Within SevenNet-l3i5 (machine-learned potential), TaNbN2 [P-6m2] (P-6m2 order with 62% unlike pairs) is found to have a volume per atom of 11.0 Å^3/atom.
Within PBE0@PBE, AlGa3N4 [Cm] (+1.5% shear strain between [001] and [010]) is found to have a computed min. direct gap of 4.549 eV. Measurements on AlGa3N4 (alloy, P63mc) find a band gap of 3.95 eV (film, 106 nm, 300 K, spectroscopic ellipsometry).
Within rev-vdW-DF2, AgTlTe [Pnma] (remark: doubtful: it includes the strain energy of another functional's geometry) is found to have a formation energy of -0.18 eV/atom. In experiments on it, the formation enthalpy is -0.2197 eV/atom (298 K, EMF).
Within SCAN, manganese disulfide [Pa-3] is found to have a magnetization M of 0.33 μB per atom.
ScInO2Se [P2/m] (at 10 GPa) was studied in GGA-PBEsol, where its computed E_gap equals 0.00 eV.
Li6CSe [P-6m2] (at 6 GPa) was studied in r²SCAN, where its density of states within about 0.2 eV of the Fermi energy equals 0.090 states/eV per atom.
Within GGA-PBEsol, TiTaCr2C2 [P4mm] is found to have a volume per atom of 11.0 Å^3/atom.
Within PET-OMat-S (machine-learned potential), CaAl2Si2-type BaCd2As2 is found to have a volume per atom of 28.5 Å^3/atom.
Zn5S4Se [R3m] was studied in GGA-PBE, where its hole effective mass (harmonic mean over directions) equals 0.390 mₑ.
Within LDA, HfZrGe2O8 [Pmm2] (at 8 GPa) is found to have a computed min. direct gap of 1.143 eV.
Within PBE+D4, AuLi2AsTe4 [P-42m] (-2.4% biaxial strain in the (110) plane) is found to have a volume per atom of 29.0 Å^3/atom.
rock-salt LiCl [Fm-3m] (-2% uniaxial strain along [111]) was studied in GW (G0W0@LDA), where its computed min. direct gap equals 8.927 eV. Experiment gives unstrained LiCl (NaCl structure, Fm-3m) a band gap of 9.5 eV (approximate value).
Sc2GaAlN4 [P3m1] (-3% biaxial strain in the (0001) plane, other dimensions held) was studied in GGA-PBEsol, where its strain energy equals 29.02 meV/atom and its mean in-plane stress (negative in compression) equals -13.06 GPa.
CaAuAs [P6_3/mmc] (+1% biaxial strain in the (10-10) plane) was studied in vdW-DF-cx (remark: without LO-TO splitting), where its highest Γ-point phonon frequency equals 221 cm^-1.
Within GGA-PBEsol, MnCoS [F-43m] (at 6 GPa) is found to have a unit cell dimension a of 5.285 angstrom, a mass per unit volume of 6.567 g/cm^3, an average nearest-neighbour interatomic distance of 2.288 angstrom, a d_min(Mn–first shell) of 2.288 angstrom, a longest Mn bond length in the first coordination shell of 2.288 angstrom and a volumetric change of -3.380 %.
Within MACE-MPA-0 (machine-learned potential), Hf3VN4 [Pm-3m] (on the lattice of Hf3TiN4) is found to have a G_H of 129.2 GPa, a polycrystalline Young's modulus (Hill) of 332.0 GPa, an elastic stiffness constant C11 of 454.1 GPa, an elastic stiffness constant C12 of 158.2 GPa, an elastic stiffness constant C44 of 118.0 GPa and a Poisson's ratio from the Hill-averaged bulk and shear moduli of 0.285.
SnGe2Si2 [Cm] was studied in HSE06@PBE, where its computed min. direct gap equals 1.093 eV.
Within GGA-PBEsol, a nanosheet of molybdenum disulfide (on the lattice of MoSe2) is found to have an ionisation energy of 5.73 eV.
LiAuS [Fddd] (+3% biaxial strain in the (100) plane) was studied in LDA, where its computed min. direct gap equals 1.056 eV.
LiLa4CuO8 [Cmmm] (+0.8% uniaxial strain along [100]) was studied in LDA (remark: doubtful), where its computed min. direct gap equals 0.841 eV.
Pb5CdTe6 [C2/m] (+4.5% uniaxial strain along [010]) was studied in GGA-PBE, where its longest Cd bond length in the first coordination shell equals 3.199 angstrom and its average transverse strain equals -1.349 %.
Within GGA-PBEsol, Y3Hf3CoHg2 [Amm2] (-2.4% uniaxial strain along [010]) is found to have a unit cell dimension a of 3.502 angstrom, a b of 13.89 angstrom, a c of 8.324 angstrom, a mass per unit volume of 10.35 g/cm^3, an average nearest-neighbour interatomic distance of 2.812 angstrom and a d_min(Co–first shell) of 2.499 angstrom.
Within PW91, Cr3P [I-42m] is found to have a density of states within about 0.4 eV of the Fermi energy of 1.036 states/eV per atom.
Within PW91, TaNb2WGe4 [R3m] (remark: doubtful: it includes the strain energy of another functional's geometry) is found to have a formation energy of 0.17 eV/atom.